{"compound": "Pb3Sn3Se2Te4", "space_group": "#12", "system": "(010) in-plane biaxial strain of -1.5%", "method": "r²SCAN", "remark": "without LO-TO splitting", "highest-frequency Γ mode without LO–TO splitting [1/cm]": 124}
{"compound": "BaSrRh4Ge2As2", "space_group": "#38", "method": "HISS", "V/N [Å³/atom]": 20.3}
{"compound": "CsLiPtF6", "space_group": "#149", "method": "r²SCAN+SOC", "formation energy [eV atom⁻¹]": -2.36}
{"compound": "CaZnF5", "space_group": "#15", "system": "in the unit cell of SrZnF5", "method": "r²SCAN", "lowest zone-center optical phonon frequency (negative if imaginary) [1/cm]": 77.85}
{"compound": "NbZr2Zn3", "space_group": "#123", "method": "HISS", "lowest zone-center optical phonon frequency (negative if imaginary) [1/cm]": 110.2}
{"compound": "CsLiMgO2", "space_group": "#12", "method": "BEEF-vdW", "formation energy [eV atom⁻¹]": -1.99}
{"compound": "TiNbAs", "space_group": "#129", "method": "r²SCAN", "ρ × λ parallel to the c axis [10⁻¹⁶ Ω m²]": 18.89}
{"compound": "Mg2Si", "space_group": "Fm-3m", "method": "PBEsol", "lowest zone-center optical phonon frequency (negative if imaginary) [1/cm]": 260.8, "mean phonon thermal conductivity κph at a temperature of 300 K [W/m-K]": 11.02, "mean phonon thermal conductivity κph at 300 K, excluding phonon-isotope scattering [W/m-K]": 11.72, "measured": "thermal conductivity 8 W/(m K) (300 K, lattice part, approximate)"}
{"compound": "magnesium monoxide", "space_group": "#36", "method": "PBEsol", "bulk modulus B0 [GPa]": 114, "measured": "MgO (Fm-3m): bulk modulus 164 GPa"}
{"compound": "Zn4S2SeTe", "space_group": "#6", "method": "PET-MAD-S 1.6+D3(BJ) (machine-learned potential)", "bulk modulus B0 [GPa]": 66}
{"compound": "Ge3Sn", "space_group": "#12", "method": "PET-OMAD-S (machine-learned potential)", "V/N [Å³/atom]": 25.6}
{"compound": "Sc3TiSn2N2", "space_group": "#156", "method": "BEEF-vdW", "calculated bandgap energy [eV]": 0.00}
{"compound": "tungsten monophosphide", "space_group": "#187", "method": "LDA", "calculated bandgap energy [eV]": 0.00, "measured": "WP (Pnma): band gap 0 eV (a metal, no gap)"}
{"compound": "MgCdPt2In2", "space_group": "P-4m2", "system": "-1% biaxial strain in the (001) plane", "method": "r²SCAN", "calculated bandgap energy [eV]": 0.00}
{"compound": "HfCoGe2", "space_group": "#129", "method": "vdW-DF2", "remark": "doubtful: it includes the strain energy of another functional's geometry", "formation energy [eV atom⁻¹]": -0.12}
{"compound": "BaPdGa3", "space_group": "I4mm", "method": "AM05", "remark": "doubtful: it includes the strain energy of another functional's geometry", "formation energy [eV atom⁻¹]": -0.56}